{"compound": "Rh3Al (0001) surface", "space_group": "P63/mmc", "system": "4.3-Å-thick slab", "method": "DFT-LDA", "work function [eV]": 4.98}
{"compound": "Ga5AlPN5", "space_group": "Cm", "method": "SevenNet-l3i5 (machine-learned potential)", "bulk modulus [GPa]": 137}
{"compound": "3R-gallium(II) selenide", "method": "PBE0@PBE", "calculated smallest direct gap [eV]": 1.951, "lab value": "band gap 2.0 eV"}
{"compound": "TaW (100) surface", "space_group": "Cmmm", "system": "4.8-Å-thick slab", "method": "DFT (PBEsol)", "density of states within about 0.2 eV of the Fermi level [states/eV per atom]": 1.404}
{"compound": "Pt3S2Se4 (010) surface", "space_group": "C2/m", "system": "5.6-Å-thick slab", "method": "DFT (PBE)", "remark": "doubtful", "work function [eV]": 5.43}
{"compound": "PbCdSe2", "space_group": "R-3m", "system": "neutral vacancy on the Pb sublattice, periodic cell with 28 atoms", "method": "DFT (PBEsol)", "mean outward shift of the defect site's first shell of neighbours [Å]": 0.068, "largest shift of a host atom [Å]": 0.100}
{"compound": "beta-ZrSi", "space_group": "Cmcm", "system": "(010) surface, 14.9 Å film", "method": "MACE-MPA-0 (machine-learned potential)", "surface energy [J/m²]": 1.87}
{"compound": "Mo (molybdenum)", "system": "(001)-oriented surface, 6.3-Å-thick slab", "method": "DFT (PBE)", "remark": "doubtful: it includes the strain energy of another functional's geometry", "surface energy [J/m²]": 3.23, "lab value": "Mo (bcc, Im-3m): mean surface energy 2.2 J/m²"}
{"compound": "InGa2Al2Sb5", "space_group": "R3m", "method": "PET-OMAD-S (machine-learned potential)", "formation energy [eV per atom]": -0.10}
{"compound": "HfSeTe", "space_group": "P3m1", "method": "vdW-DF-cx", "density of states within about 0.2 eV of the Fermi level [states/eV per atom]": 0.225, "mean Fermi velocity [10⁵ m/s]": 4.192}
{"compound": "zircon-type LuPO4", "space_group": "I41/amd", "system": "(110) surface, 7.2 Å film", "method": "PBE+D3", "electron affinity [eV]": 2.71}
{"compound": "CoCuAl2", "space_group": "P4/mmm", "system": "(110) surface, 12.2 Å film", "method": "r2SCAN meta-GGA", "remark": "doubtful", "work function [eV]": 4.73}
{"compound": "Be3CdO4", "space_group": "Pm", "system": "substitutional Ag impurity at the Cd site, 1 of 4 replaced", "method": "DFT-LDA", "remark": "doubtful: it includes the strain energy of another functional's geometry", "substitution energy [eV]": 2.25}
{"compound": "CoCu3 (110) surface", "space_group": "P4/mmm", "system": "5.2-Å-thick slab", "method": "DFT (PBEsol)", "spin polarisation near the Fermi level [%]": -54.24, "largest spin moment on one atom [μB]": 1.755}
{"compound": "W (tungsten)", "system": "(110)-oriented surface, 11.2-Å-thick slab", "method": "EAM (force field)", "surface energy [J/m²]": 2.31, "lab value": "W (Im-3m): mean surface energy 2.9 J/m² (crystal-vapour)"}
{"compound": "W4S3O5", "system": "neutral O vacancy (site 3 of 4) in a sheet, 36-atom cell", "method": "r2SCAN meta-GGA", "calculated widest gap near the Fermi level [eV]": 0.960, "calculated gap between filled and empty levels [eV]": 0.960}
{"compound": "Ga3Al2As5", "space_group": "P1", "system": "neutral As vacancy (site 3 of 5), 30-atom cell", "method": "optB86b-vdW", "remark": "doubtful: the moment doesn't fit the electron count, so bands are partly filled on this k-mesh", "net spin moment of the cell [μB]": 0.778, "largest spin moment on one atom [μB]": 0.051}
{"compound": "ordered WSe1.5S0.5", "space_group": "Cm", "system": "two-dimensional crystal, 1L", "method": "PET-OMAD-S+D3(BJ) (machine-learned potential)", "cleavage energy [J/m²]": 0.91}
{"compound": "ordered Sn0.5Ge0.5 (10-10) surface", "space_group": "P-3m1", "system": "7.4-Å-thick slab passivated with hydrogen", "method": "r2SCAN meta-GGA", "surface energy relative to the bulk and H2 molecules [J/m²]": 0.239}
{"compound": "BaPtSi3", "space_group": "I4mm", "method": "DFT-LDA", "density of states within about 0.4 eV of the Fermi level [states/eV per atom]": 0.329}
{"compound": "zinc-blende tantalum monocarbide (110) surface", "system": "3.4-Å-thick slab", "method": "rev-vdW-DF2", "density of states within about 0.2 eV of the Fermi level [states/eV per atom]": 1.202}
{"compound": "Co2ZnSn", "space_group": "P4/mmm", "method": "MACE-MPA-0 (machine-learned potential)", "formation energy [eV per atom]": 0.04}
{"compound": "Cu5Au4Zn3", "space_group": "P321", "method": "PET-OMAD-S (machine-learned potential)", "volume [Å³ per atom]": 14.0}
{"compound": "L10 NiFe (110) surface", "space_group": "P4/mmm", "system": "5.3-Å-thick slab", "method": "DFT (PBE)", "density of states within about 0.2 eV of the Fermi level [states/eV per atom]": 1.004, "largest spin moment on one atom [μB]": 2.971}
{"compound": "Nb2VSn (010) surface", "space_group": "Ama2", "system": "7.3-Å-thick slab", "method": "DFT-LDA", "work function [eV]": 4.46}
{"compound": "YbTlSSe", "space_group": "R3m", "system": "neutral antisite S on the Se sublattice, pure-element reservoirs, 28-atom supercell", "method": "MACE-MPA-0 (machine-learned potential)", "remark": "doubtful: it relaxed to a cell whose proportions differ from the given one's by over 8%", "formation energy [eV]": -0.14}
{"compound": "GeTe (germanium monotelluride)", "system": "(11-20)-cut slab, film thickness ~8 Å", "method": "DFT-LDA", "electron affinity [eV]": 4.31}
{"compound": "SnSi5C6", "space_group": "P3m1", "system": "neutral antisite Si on the Sn sublattice, periodic cell with 48 atoms", "method": "BLYP", "calculated widest gap near the Fermi level [eV]": 1.456, "calculated gap between filled and empty levels [eV]": 1.456}
{"compound": "TiMo", "space_group": "Pm-3m", "system": "substitutional Zr impurity at the Ti site, 1 of 16 replaced", "method": "TPSS", "remark": "doubtful: it includes the strain energy of another functional's geometry", "substitution energy [eV]": 0.38}
{"compound": "SnMoSSe3", "space_group": "Cm", "method": "r2SCAN+rVV10", "density of states within about 0.4 eV of the Fermi level [states/eV per atom]": 0.389}
{"compound": "AuGa2", "space_group": "Fm-3m", "system": "(111) surface, 14.1 Å film", "method": "DFT (PBEsol)", "surface energy [J/m²]": 0.79}
{"compound": "ordered Sc0.5In0.5N", "system": "(010)-cut slab, ~8 Å thick ({110} of the parent cubic lattice), outermost Sc replaced by Y", "method": "r2SCAN meta-GGA", "ionization energy [eV]": 3.64}